DFT results

At the a learned potential, on a structure that the potential relaxed and DFT didn't level, Cs3AlO3 (P2_1/c, monoclinic) shows a mean atomic volume of the structure optimised with a machine-learned potential and not with DFT of 22.89 A^3/atom, a formation energy from a machine-learning potential on its own relaxed structure without DFT relaxation of -2.164 eV/atom and a MLIP energy above competing phases (MLIP-relaxed structure, no DFT relaxation) of 30 meV per atom. At the a learned potential, on a structure that the potential relaxed and DFT didn't level, LiMnPtSn (F-43m) shows a mean atomic volume of the structure optimised with a machine-learned potential and not with DFT of 15.73 A^3/atom, a formation energy from a machine-learning potential on its own relaxed structure without DFT relaxation of -0.583 eV/atom and a MLIP energy above competing phases (MLIP-relaxed structure, no DFT relaxation) of -71 meV per atom. In experiments on Li3BO3 (P21/c), the volume is 8.74 Å³/atom (diffraction). According to a learned potential, on a structure that the potential relaxed and DFT didn't, Li3BO3 (P-1) has a mean atomic volume of the structure optimised with a machine-learned potential and not with DFT of 9.15 A^3/atom, a formation energy from a machine-learning potential on its own relaxed structure without DFT relaxation of -2.511 eV/atom and a MLIP energy above competing phases (MLIP-relaxed structure, no DFT relaxation) of 28 meV per atom. In experiments on NaVO3 (C2/c), the formation enthalpy is -274.04 kcal/mol (298 K). In experiments on NaVO3 (Cc), the volume is 13.74 Å³/atom (diffraction). According to a learned potential, on a structure that the potential relaxed and DFT didn't, sodium metavanadate (R3c, rhombohedral) has a mean atomic volume of the structure optimised with a machine-learned potential and not with DFT of 10.73 A^3/atom, a formation energy from a machine-learning potential on its own relaxed structure without DFT relaxation of -2.346 eV/atom and a MLIP energy above competing phases (MLIP-relaxed structure, no DFT relaxation) of 59 meV per atom. At the a learned potential, on a structure that the potential relaxed and DFT didn't level, Sr2RuN3 (Immm) shows a mean atomic volume of the structure optimised with a machine-learned potential and not with DFT of 15.64 A^3/atom, a formation energy from a machine-learning potential on its own relaxed structure without DFT relaxation of -0.328 eV/atom and a MLIP energy above competing phases (MLIP-relaxed structure, no DFT relaxation) of 119 meV per atom. At the a learned potential, on a structure that the potential relaxed and DFT didn't level, Sm4Mg13Rh4Cd3 (Cmmm, orthorhombic) shows a mean atomic volume of the structure optimised with a machine-learned potential and not with DFT of 21.45 A^3/atom, a formation energy from a machine-learning potential on its own relaxed structure without DFT relaxation of -0.318 eV/atom and a MLIP energy above competing phases (MLIP-relaxed structure, no DFT relaxation) of 39 meV per atom. At the a learned potential, on a structure that the potential relaxed and DFT didn't level, Nb2TcSi (Ama2, orthorhombic) shows a mean atomic volume of the structure optimised with a machine-learned potential and not with DFT of 15.23 A^3/atom, a formation energy from a machine-learning potential on its own relaxed structure without DFT relaxation of -0.502 eV/atom and a MLIP energy above competing phases (MLIP-relaxed structure, no DFT relaxation) of 106 meV per atom. According to a learned potential, on a structure that the potential relaxed and DFT didn't, K2FeO3 (C2/c) has a mean atomic volume of the structure optimised with a machine-learned potential and not with DFT of 15.01 A^3/atom, a formation energy from a machine-learning potential on its own relaxed structure without DFT relaxation of -1.631 eV/atom and a MLIP energy above competing phases (MLIP-relaxed structure, no DFT relaxation) of 28 meV per atom. According to a learned potential, on a structure that the potential relaxed and DFT didn't, CsBiCoO4 (P6_3, hexagonal) has a mean atomic volume of the structure optimised with a machine-learned potential and not with DFT of 19.96 A^3/atom, a formation energy from a machine-learning potential on its own relaxed structure without DFT relaxation of -1.138 eV/atom and a MLIP energy above competing phases (MLIP-relaxed structure, no DFT relaxation) of 211 meV per atom. According to a learned potential, on a structure that the potential relaxed and DFT didn't, LaMgPt2 (P63/mmc) has a mean atomic volume of the structure optimised with a machine-learned potential and not with DFT of 20.74 A^3/atom, a formation energy from a machine-learning potential on its own relaxed structure without DFT relaxation of -0.925 eV/atom and a MLIP energy above competing phases (MLIP-relaxed structure, no DFT relaxation) of 48 meV per atom. At the a learned potential, on a structure that the potential relaxed and DFT didn't level, LaTiOsO6 (C2/m, monoclinic) shows a mean atomic volume of the structure optimised with a machine-learned potential and not with DFT of 12.82 A^3/atom, a formation energy from a machine-learning potential on its own relaxed structure without DFT relaxation of -2.562 eV/atom and a MLIP energy above competing phases (MLIP-relaxed structure, no DFT relaxation) of 39 meV per atom. At the a learned potential, on a structure that the potential relaxed and DFT didn't level, Y2BeB2O7 (P-421m) shows a mean atomic volume of the structure optimised with a machine-learned potential and not with DFT of 9.56 A^3/atom, a formation energy from a machine-learning potential on its own relaxed structure without DFT relaxation of -3.438 eV/atom and a MLIP energy above competing phases (MLIP-relaxed structure, no DFT relaxation) of 17 meV per atom. According to a learned potential, on a structure that the potential relaxed and DFT didn't, BiMgO2Cl (P4mm, tetragonal) has a mean atomic volume of the structure optimised with a machine-learned potential and not with DFT of 17.61 A^3/atom, a formation energy from a machine-learning potential on its own relaxed structure without DFT relaxation of -1.986 eV/atom and a MLIP energy above competing phases (MLIP-relaxed structure, no DFT relaxation) of 44 meV per atom. According to a learned potential, on a structure that the potential relaxed and DFT didn't, Tm6MnAu2 (P-62m, hexagonal) has a mean atomic volume of the structure optimised with a machine-learned potential and not with DFT of 24.25 A^3/atom, a formation energy from a machine-learning potential on its own relaxed structure without DFT relaxation of -0.358 eV/atom and a MLIP energy above competing phases (MLIP-relaxed structure, no DFT relaxation) of 66 meV per atom. According to a learned potential, on a structure that the potential relaxed and DFT didn't, Li8MgCN2 (P6_3mc, hexagonal) has a mean atomic volume of the structure optimised with a machine-learned potential and not with DFT of 9.42 A^3/atom, a formation energy from a machine-learning potential on its own relaxed structure without DFT relaxation of -0.212 eV/atom and a MLIP energy above competing phases (MLIP-relaxed structure, no DFT relaxation) of 154 meV per atom. At the a learned potential, on a structure that the potential relaxed and DFT didn't level, RbLi3BeO3 (P2_1, monoclinic) shows a mean atomic volume of the structure optimised with a machine-learned potential and not with DFT of 10.64 A^3/atom, a formation energy from a machine-learning potential on its own relaxed structure without DFT relaxation of -2.201 eV/atom and a MLIP energy above competing phases (MLIP-relaxed structure, no DFT relaxation) of 20 meV per atom.